Simulation summary

D019 MoCo3, -0.5% equibiaxial strain in (0001) by r2SCAN → density of states within about 0.2 eV of the Fermi level 0.662 states/eV per atom, spin polarisation near the Fermi level 17.18 %, largest spin moment on one atom 0.831 μB
Y4LuP5 in I4/m, No. 87, +1% equibiaxial strain in (001) by PBEsol → density of states within about 0.2 eV of the Fermi level 0.117 states/eV per atom, energy relative to the unstrained cell 3.099 meV/atom, mean in-plane stress, positive in tension 2.288 GPa
MoCoNi2Si5 in Imm2, No. 44, under biaxial strain of +2% in the (100) plane, other dimensions fixed by PBEsol → density of states within about 0.2 eV of the Fermi level 0.591 states/eV per atom, energy relative to the unstrained cell 13.07 meV/atom, mean in-plane stress, positive in tension 7.651 GPa
Sr2ScCuO6 in Fm-3m by LAK → density of states within about 0.2 eV of the Fermi level 0.362 states/eV per atom
La4Zn2Mg in R-3m, No. 166, cell parameters taken from La4Zn2Al by WC → density of states within about 0.2 eV of the Fermi level 1.225 states/eV per atom
TaV2C2 in Immm, on the lattice of ZrV2C2 by r2SCAN+rVV10 → density of states within about 0.2 eV of the Fermi level 0.456 states/eV per atom
hcp Ni in P63/mmc, No. 194, +2.25% shear, axes [0001] and [1-100] by PBEsol → density of states within about 0.2 eV of the Fermi level 1.964 states/eV per atom, mean Fermi velocity 2.157 10⁵ m/s, spin polarisation near the Fermi level -83.26 %, largest spin moment on one atom 0.704 μB, energy relative to the unstrained cell 1.029 meV/atom, shear stress 1.438 GPa; vs experimental value: unstrained Ni (Fm-3m): ordered moment 0.6 μB (for Ni, reduced to saturation at 0 K)
Al3N2As in I-4m2, No. 119, +0.75% equibiaxial strain in (001) by TM → density of states within about 0.2 eV of the Fermi level 0.059 states/eV per atom, energy relative to the unstrained cell 0.293 meV/atom, mean in-plane stress, positive in tension 0.631 GPa
Ag3Ga in Pm-3m, No. 221 by optPBE-vdW → density of states within about 0.2 eV of the Fermi level 0.340 states/eV per atom, mean Fermi velocity 10.57 10⁵ m/s, shear modulus (Hill average) 17.74 GPa, Young's modulus (Hill average) 49.44 GPa, elastic constant C11 88.11 GPa, elastic constant C12 72.29 GPa
Zr3GeAs in Cmcm, No. 63 by LDA → density of states within about 0.2 eV of the Fermi level 0.752 states/eV per atom
MnNi6Zn in P-6m2, No. 187 by OFR2 → density of states within about 0.2 eV of the Fermi level 0.846 states/eV per atom, spin polarisation near the Fermi level -44.42 %, largest spin moment on one atom 3.379 μB
MnPt4Li3 in Pmmm, No. 47 by PBEsol → density of states within about 0.2 eV of the Fermi level 0.499 states/eV per atom, spin polarisation near the Fermi level 16.25 %, shear modulus (Hill average) 54.80 GPa, Young's modulus (Hill average) 143.5 GPa, largest spin moment on one atom 3.650 μB, Poisson's ratio (Hill average) 0.310
GdPd2Ga3 in P6/mmm, No. 191, cell parameters taken from GdPd2Al3 by PBEsol → density of states within about 0.2 eV of the Fermi level 0.429 states/eV per atom, spin polarisation near the Fermi level -12.90 %, largest spin moment on one atom 7.002 μB
NiCu9 in Cm, No. 8, -2% uniaxial deformation along [001] by r2SCAN → density of states within about 0.2 eV of the Fermi level 0.359 states/eV per atom, energy relative to the unstrained cell 1.828 meV/atom, uniaxial stress, positive in tension -2.454 GPa
BaIr in Cmcm by HSE06 → density of states within about 0.2 eV of the Fermi level 0.366 states/eV per atom
HfSe in P63/mmc, No. 194, cell parameters taken from TiSe by r2SCAN → density of states within about 0.2 eV of the Fermi level 0.376 states/eV per atom, mean Fermi velocity 4.501 10⁵ m/s
Pt5Ni4Co in P4/mmm, No. 123, +3.6% shear, axes [110] and [001] by PBEsol → density of states within about 0.2 eV of the Fermi level 1.448 states/eV per atom, spin polarisation near the Fermi level -41.73 %, largest spin moment on one atom 1.864 μB, energy relative to the unstrained cell 7.261 meV/atom, shear stress 4.951 GPa
Mn2B in I4/mcm, No. 140, -1.5% equibiaxial strain in (001) by PBEsol → density of states within about 0.2 eV of the Fermi level 0.860 states/eV per atom, energy relative to the unstrained cell 7.452 meV/atom, mean in-plane stress, positive in tension -9.269 GPa
FeMnPt3Ni in P4mm, at 2 GPa by PBEsol (remark: not the ground state) → density of states within about 0.2 eV of the Fermi level 1.305 states/eV per atom, spin polarisation near the Fermi level 9.62 %, largest spin moment on one atom 3.189 μB
AlB2NSb2 in P3m1, No. 156 by PBEsol → density of states within about 0.2 eV of the Fermi level 0.103 states/eV per atom, shear modulus (Hill average) 68.63 GPa, Young's modulus (Hill average) 170.2 GPa, elastic constant C11 220.0 GPa, elastic constant C12 60.79 GPa, elastic constant C13 41.72 GPa
Mo2GaC MAX phase in P63/mmc by r2SCAN → density of states within about 0.2 eV of the Fermi level 0.537 states/eV per atom
Sc2Pd3Ag in P4mm, +2% biaxial strain in the (001) plane, other dimensions held by r2SCAN+rVV10 → density of states within about 0.2 eV of the Fermi level 0.564 states/eV per atom
Zr4PtCu in I422, No. 97 by rSCAN → density of states within about 0.2 eV of the Fermi level 0.998 states/eV per atom
Pd3Cu3Au2 in Cmmm, No. 65, +2% equibiaxial strain in (001) by MVS → density of states within about 0.2 eV of the Fermi level 0.363 states/eV per atom